Computed values

In experiments on CuSbS2 (Pnma), the formation enthalpy is -119 kJ/mol (298 K, EMF). With PBE, we obtain for CuSbS2 in C2/c an energy of formation of -0.2 eV/atom. Calculations on orthorhombic ordered Sn0.4Si0.6 in #44 with PET-OMAD-S (machine-learned potential) yield an energy of formation of 0.1 eV/atom. Calculations on Mg2La in Immm with PBE yield an energy of formation of -0.1 eV/atom. With SevenNet-l3i5 (machine-learned potential), we obtain for Rb4ZnHgCl8 in Pm an energy of formation of -1.6 eV/atom. Experimentally, Co2Te3O8 (C2/c) has a formation enthalpy of -1514 kJ/mol (powder, 298.15 K, acid-solution calorimetry in 5 N HCl). With PBE+U, we obtain for spiroffite-type Co2Te3O8 an energy of formation of -1.5 eV/atom. With PBEsol, we obtain for rhombohedral ordered CdS0.6Se0.4 in #160 an energy of formation of -0.6 eV/atom. Calculations on tetragonal Mg2HfSnO6 in #87 with MACE-MPA-0 (machine-learned potential) yield an energy of formation of -2.5 eV/atom. With MACE-MPA-0 (machine-learned potential), we obtain for trigonal HfTaN2 in #164 an energy of formation of -1.2 eV/atom. Measurements on Cu2GeSe3 (Cc) find a formation enthalpy of -173.9 kJ/mol (powder, 298 K, EMF with a solid Cu+ electrolyte). Calculations on monoclinic copper germanium selenide in #8 with PBEsol yield an energy of formation of -0.2 eV/atom. With PBEsol, we obtain for anti-Ruddlesden-Popper Sr4Sb2O in I4/mmm an energy of formation of -1.6 eV/atom. Calculations on orthorhombic Zr3GeO8 in #38 with MACE-MPA-0+D3(BJ) (machine-learned potential) yield an energy of formation of -3.0 eV/atom. Calculations on trigonal W3ReSSe7 in #156 with LDA (remark: doubtful: it includes the strain energy of another functional's geometry) yield an energy of formation of -0.5 eV/atom. With PBE, we obtain for rhombohedral TiAl3O6 in #146 an energy of formation of -2.9 eV/atom. With r²SCAN, we obtain for LuScNi4O8 in C2/m (remark: doubtful: it includes the strain energy of another functional's geometry) an energy of formation of -1.9 eV/atom. With WC, we obtain for orthorhombic HgPdO2 in #53 (remark: doubtful: it includes the strain energy of another functional's geometry) an energy of formation of -0.4 eV/atom. Calculations on BeZnS2 in I-42d with SevenNet-0 (machine-learned potential) yield an energy of formation of -0.9 eV/atom.